NbSrP₂O₈ [C2/m]
functional: DFT-PBEsol
density of states within about 0.4 eV of the Fermi level: 0.468 states/eV per atom
shear modulus (Hill average): 38.14 GPa
Young's modulus (Hill average): 96.16 GPa
Poisson's ratio (Hill average): 0.261
longitudinal speed of sound in a polycrystal: 5.575 km/s
transverse speed of sound in a polycrystal: 3.172 km/s

Sc2Te [P63mc]
functional: DFT-HSE06
volume: 26 Å³ per atom

SnCdCuAgS₄ [I4̄]
functional: PET-MAD-S 1.6+D3(BJ) (machine-learned potential)
shear modulus (Hill average): 16.10 GPa
Young's modulus (Hill average): 44.59 GPa
elastic constant C11: 77.71 GPa
elastic constant C12: 62.20 GPa
elastic constant C13: 57.49 GPa
elastic constant C33: 72.40 GPa

NaK2I3 [I4/mmm]
functional: DFT-r2SCAN
hole mass (harmonic mean over directions): 1.136 m_e

ZrTlLiF₆ [P312], -3% biaxial strain in the (0001) plane
functional: DFT-r2SCAN
lattice constant a: 5.252 Å
lattice constant c: 6.242 Å
density: 4.639 g/cm³
mean distance to the nearest neighbour: 2.089 Å
shortest distance from F to its first shell of neighbours: 1.999 Å
longest distance from F to its first shell of neighbours: 2.012 Å

SiGe₃O₈ [P4̄], +2.4% biaxial strain in the (001) plane
functional: MACE-MPA-0 (machine-learned potential)
lowest optical phonon at the zone centre (negative if imaginary): 35.14 cm⁻¹

Hg₂CdMgS₄ [Pm]
functional: DFT-PBEsol
longitudinal speed of sound in a polycrystal: 3.787 km/s
transverse speed of sound in a polycrystal: 1.702 km/s
elastic Debye temperature: 196.9 K

NbTi2MoB4 [Amm2], on the lattice of NbW2MoB4
functional: DFT-r2SCAN
mean distance to the nearest neighbour: 2.090 Å
mean distance from the Ti site to its 7 nearest neighbours: 2.378 Å

GaAg₅Ca [I4̄m2]
functional: DFT-PBEsol
volume: 19 Å³ per atom

BC8 silicon, -2% biaxial strain in the (001) plane
functional: DFT-PBEsol
computed band gap: 0.0 eV
experiment: unstrained Si (Ia-3): band gap 0.03 eV (far-infrared transmission)

SnC₆Si [P3m1]
functional: PET-OMat-S (machine-learned potential)
remark: without LO-TO splitting
top optical phonon: 1155 cm⁻¹

CoAl₂ [P4/mmm]
functional: EAM (force field)
shear modulus (Hill average): 30.64 GPa
Young's modulus (Hill average): 83.15 GPa
highest zone-centre vibration of the computed cell: 366.6 cm⁻¹
Poisson's ratio (Hill average): 0.357
longitudinal speed of sound in a polycrystal: 6.104 km/s
transverse speed of sound in a polycrystal: 2.879 km/s

B₃As₂Sb [P3m1]
functional: DFT-r2SCAN
energy of formation: 0.1 eV per atom

ZrTl₂Cl₄I₂ [C2/m]
functional: DFT-PBEsol
energy of formation: -1.4 eV per atom

SiC [Imm2], at 15 GPa
functional: DFT-HSE06
computed band gap: 1.1 eV
experiment: SiC (phase not stated) at ambient pressure: band gap 3.0 eV (indirect)

Hf₂ZrCaO₇ [C2], -1% biaxial strain in the (001) plane
functional: DFT-HSE06
remark: without LO-TO splitting
top optical phonon: 864 cm⁻¹